{"formula": "HfTi5N6", "sg": "P2/m", "case": "-1.2% biaxial strain in the (001) plane", "xc": "PBEsol", "longest distance from Hf to its first shell of neighbours [Å]": 2.167, "strain normal to the (001) plane [%]": 0.905}
{"formula": "TaVS5", "sg": "Pm", "case": "at 2.5 GPa", "xc": "LDA", "density of states within about 0.2 eV of the Fermi level [states/eV per atom]": 0.457}
{"formula": "Mn6AgZnN2", "sg": "P4/mmm", "case": "+3% [110] uniaxial strain, lateral dimensions fixed", "xc": "SevenNet-0 (machine-learned potential)", "energy relative to the unstrained cell [meV/atom]": 3.811, "uniaxial stress, positive in tension [GPa]": 3.462}
{"formula": "Al2B2N3P", "sg": "Pmm2", "xc": "PBE+D3(BJ)", "volume [Å³ per atom]": 13.0}
{"formula": "OsCoSb4", "sg": "P2/m", "case": "+1% biaxial strain in the (001) plane", "xc": "SevenNet-l3i5 (machine-learned potential)", "energy relative to the unstrained cell [meV/atom]": 1.687, "mean in-plane stress, positive in tension [GPa]": 1.244}
{"formula": "Al3P2Sb", "sg": "P3m1", "xc": "PBE", "remark": "doubtful", "static dielectric constant": 11.7}
{"formula": "cubic NbN", "measured": "shear modulus 165 GPa (Voigt average of elastic constants measured by neutron scattering), Young's modulus 360 GPa (cubic, 298 K), C11 608 GPa (295 K, neutron scattering), C12 134 GPa (295 K, neutron scattering), C44 117 GPa (295 K, neutron scattering), Poisson's ratio 0.26 (sound velocity)", "xc": "MACE-MPA-0 (machine-learned potential)", "shear modulus (Hill average) [GPa]": 63.74, "Young's modulus (Hill average) [GPa]": 179.8, "elastic constant C11 [GPa]": 635.3, "elastic constant C12 [GPa]": 184.8, "elastic constant C44 [GPa]": 17.09, "Poisson's ratio (Hill average)": 0.410}
{"formula": "BiMn2ScO6", "sg": "R3", "case": "under biaxial strain of -1.6% in the (0001) plane", "xc": "PBE", "strain normal to the (0001) plane [%]": 1.893}
{"formula": "Fe7Pt8Co", "sg": "Cmmm", "xc": "SevenNet-0 (machine-learned potential)", "remark": "without LO-TO splitting", "highest zone-center phonon frequency [cm⁻¹]": 191}
{"formula": "K2S2O4ClF", "sg": "Pm", "case": "-3% uniaxial strain parallel to [100]", "xc": "LDA", "remark": "doubtful: it relaxed to a cell whose proportions differ from the given one's by over 8%", "volume [Å³ per atom]": 16.5}
{"formula": "YSc2N3", "sg": "Cmcm", "xc": "LDA", "mean electron effective mass [electron masses]": 0.35}
{"formula": "AlB4Sb5", "sg": "R3m", "xc": "PBE", "remark": "doubtful: it includes the strain energy of another functional's geometry", "formation energy [eV per atom]": 0.41}
{"formula": "InGaTe2", "sg": "I4/mcm", "case": "optimized at 4 GPa from an initial P4/ncc cell", "xc": "SevenNet-l3i5 (machine-learned potential)", "volume [Å³ per atom]": 27.4}
{"formula": "InTe2", "sg": "P-3m1", "case": "+2% (001) biaxial strain, out-of-plane dimension fixed", "xc": "PW91", "density of states within about 0.2 eV of the Fermi level [states/eV per atom]": 0.632, "energy relative to the unstrained cell [meV/atom]": 7.015, "mean in-plane stress, positive in tension [GPa]": 1.780}
{"formula": "tetragonal SrZrO3", "measured": "density 5.3 g/cm³ (tetragonal perovskite, 1173 K, theoretical density), a = 5.85, c = 8.295 Å (tetragonal, high-temperature form, above 900 C)", "xc": "PBE", "density [g/cm³]": 5.335, "mean distance to the nearest neighbour [Å]": 2.206, "lattice constant a [Å]": 5.804, "lattice constant c [Å]": 8.383, "shortest distance from Zr to another atom [Å]": 2.096}
{"formula": "CsRb5Au2Ge8", "sg": "Pmm2", "case": "-2.4% (001) biaxial strain, out-of-plane dimension fixed", "xc": "PBE0@PBE", "remark": "doubtful: the step to a band edge, which was taken from another method's bands, may not hold here", "theoretical smallest direct gap [eV]": 2.076}